Calculated properties

GGA-PBEsol gives monoclinic Ti5HfC3N3 (#8) (+1.2% isotropic strain within the (100) plane) a cell volume per atom of 10.2 A^3/atom.

PET-OMat-S (machine-learned potential) predicts that CrVO4-type PVO4 (Cmcm) (-2.4% uniaxial strain along [100]) (remark: not the ground state) has a cell volume per atom of 11.3 A^3/atom. In experiments on unstrained PVO4 (Cmcm), the volume is 10.65 Å³/atom (diffraction).

PET-OMAD-S+D3(BJ) (machine-learned potential) gives trigonal In3SbPAs (#156) a formation energy per atom of -0.05 eV per atom.

r²SCAN predicts that orthorhombic SnIn3Cu2Au2 (#25) (-2% isotropic strain within the (010) plane) (remark: doubtful) has a N(E) within ~0.2 eV of E_F of 0.320 states/eV per atom and a strain energy per atom of 3.700 meV atom⁻¹.

GGA-PBE predicts that Sc3B5N8 (C2) (on the lattice of Al3B5N8) (remark: doubtful) has a harmonic mean of the directional hole effective masses of 1.661 m_0.

LAK gives monoclinic PtTiS4 (#10) (remark: doubtful) a conduction-band effective mass of 0.56 m_0.

EAM (force field) gives Fe3CoNi2 (P3m1) (remark: without LO-TO splitting) an ω_max(Γ) of 290 1/cm.

GGA-PBE predicts that tetragonal MoAs (#109) has a N(E) within ~0.2 eV of E_F of 0.738 states/eV per atom and an average band velocity magnitude at E_F of 3.372 10⁵ m/s.

PET-OMAD-S (machine-learned potential) predicts that cubic Ga2AgAu (#225) has a cell volume per atom of 16.9 A^3/atom.

GGA-PBEsol gives tetragonal Cu (#139) a cell length a of 2.913 Å, a c-axis lattice parameter of 2.687 Å, a crystallographic density D_x of 9.253 g/cm3, a mean distance to the closest neighbouring atom of 2.459 Å and a shortest Cu–X distance (X any atom) of 2.459 Å. Experiment gives Cu (Fm-3m) a density of 8900 kg/m³ (300 K).

GGA-PBEsol gives monoclinic GeSi3O8 (#12) a shortest Ge–neighbor distance in the first coordination shell of 1.868 Å and a d_max from Ge to its first coordination shell of 1.902 Å.

r²SCAN predicts that tetragonal HfTiPb2O6 (#123) (P = 8 GPa) has a volume change of -3.862 %.

GGA-PBEsol gives rhombohedral BAlN2 (#160) (remark: without LO-TO splitting) an ω_max(Γ) of 1022 1/cm.

PET-OMat-S (machine-learned potential) predicts that trigonal SnSiGe2 (#156) has a cell volume per atom of 25.8 A^3/atom.

r²SCAN predicts that fcc Ni (AFM, alternating (001) planes) has a highest spin moment of any atom of 0.263 μB. Experimentally, Ni (fcc, Fm-3m) has an ordered moment of 0.6 μB (for Ni, 0 K, neutron diffraction).

rev-vdW-DF2 gives 1T'-MoTe2 (uniaxially strained by -0.5% along [010]) a cell volume per atom of 25.5 A^3/atom. Measurements on unstrained MoTe2 (P63/mmc) find a volume of 24.96 Å³/atom (diffraction).

MACE-MPA-0 (machine-learned potential) gives orthorhombic ZnBe3O4 (#38) a VRH shear modulus G of 72.37 GPa and a VRH-averaged elastic modulus E of 188.3 GPa.

PET-OMAD-S+D3(BJ) (machine-learned potential) predicts that trigonal Sc2Te2ClI (#156) has a formation energy per atom of -1.48 eV per atom.

GGA-PBEsol gives rhombohedral Al4IrPt3 (#146) (uniaxially strained by +1% along [0001]) a N(E) within ~0.2 eV of E_F of 0.462 states/eV per atom, a strain energy per atom of 0.892 meV atom⁻¹ and a longitudinal stress in uniaxial tension (+) or compression (−) of 1.925 GPa.

PET-OMAD-S (machine-learned potential) predicts that GaAlP2 (R3m) has a cell volume per atom of 20.3 A^3/atom.

AM05 gives tetragonal LiNaCs4Sb2Cl12 (#139) (uniaxially strained by -2% along [001]) a theoretical smallest direct gap of 1.067 eV.

GGA-PBEsol gives MgCdCu2O4 (Pm) (remark: doubtful: the cell may not be fully relaxed) a N(E) within ~0.2 eV of E_F of 0.644 states/eV per atom, a spin polarisation in the vicinity of the Fermi level of -11.13 % and a highest spin moment of any atom of 0.472 μB.

AM05 gives tetragonal TiNbSr2O6 (#123) a N(E) within ~0.2 eV of E_F of 0.188 states/eV per atom.

GGA-PBEsol predicts that Y5Ga2N7 (R3m) (on the lattice of In5Ga2N7) (remark: doubtful) has a harmonic mean of the directional hole effective masses of 5.774 m_0.